DFT results

[r²SCAN+rVV10] Bi₂NaSr (P4/nmm): computed band gap = 0.0 eV
[DFT-r2SCAN] L11 CuPt (R3̄m), (011̄2) face: work function = 5.3 eV
[DFT-r2SCAN] Ga₂Ni₅Sb (I4/mmm): energy of formation = -0.2 eV/atom
[DFT-r2SCAN] HgZn3O4 (Pmn21), (110) surface: surface energy = 0.9 J/m2
[DFT-r2SCAN] Ni₄Pt₅ (I4/mmm), (100) face: surface energy = 2.0 J/m2
[DFT-r2SCAN] Al₂C₃Th₂ (Pnnm): density = 8.32 g/cm³, energy above competing phases = -42 meV/atom, cohesive energy = 6.44 eV/atom, states at Fermi level = 0.06 per eV per atom
[the study of a defect (r²SCAN, against HSE06's band edges)] BaBi₂O₆ (P3̄1m), Laᵢ defect: defect's formation energy in mid-gap, under the growth that favours it = 0.76 eV, interstitial's formation energy in mid-gap, from its element = -8.65 eV
[DFT-r2SCAN] C₅ScTa₄ (R3̄m): net moment = 0.0 μB/atom
[DFT-HSE06] pseudocubic cadmium indium selenide: computed band gap = 1.8 eV; vs observed: band gap 1.55 eV (photocurrent spectral response in a photoelectrochemical cell)
[DFT-r2SCAN] Er₂FeOs₃ (P6₃/mmc): energy of formation = -0.4 eV/atom
[B3LYP] Be₁₆Se₃₂SnZn₁₅ (I4̄): net moment = 0.0 μB/atom
[DFT-r2SCAN] Al₂AsRh₅ (Pbam), (041) face: work function = 4.8 eV
[DFT-PBEsol] spinel Dy₂MgSe₄: energy to lift an f electron into the empty bands, in the Hubbard-I limit = 5.2 eV
[band alignment (HSE06, as a correction to r²SCAN)] Cd2V2O7 (C2/m), (110) surface: barrier for electrons from GaN by HSE06 = -0.83 eV, barrier for holes from GaN by HSE06 = 1.73 eV, limiting barrier from GaN by HSE06 at the most stable face = -0.83 eV
[DFT-r2SCAN] GeMoSi (P4/nmm): energy of formation = -0.3 eV/atom
[DFT-r2SCAN] Ti2FeRu2Rh3B2 (Pbam): energy of formation = -0.6 eV/atom
[r²SCANh] CuInSe₄Sn (I4̄): volume = 27 Å³/atom
[DFT-r2SCAN] orthorhombic potassium niobate (remark: no self-trapped carrier was found): electron self-trapping energy = 0.00 eV
[DFT-r2SCAN] InAlSb2 (P-4m2): energy of the cheapest swap of two unlike atoms = -0.04 eV
[DFT-r2SCAN] V3W3B8 (Pmm2): shear modulus = 230 GPa, Young's modulus = 557 GPa
[DFT-r2SCAN] O₇Pa₂Pb₂ (Cmmm): volume = 15 Å³/atom
[BEEF-vdW] ThMg15 (P-6m2): energy of formation = 0.0 eV/atom
[an estimate of Ce³⁺'s light (r²SCAN+U ΔSCF and a learned potential's force constants)] NaGdI4 (P2/c): estimated Stokes shift of Ce³⁺ = 0.12 eV, estimated width of each of Ce³⁺'s two emission bands at 300 K = 134 meV
[DFT-r2SCAN] C₃In₂Ti₅ (R3̄m): energy of formation = -0.8 eV/atom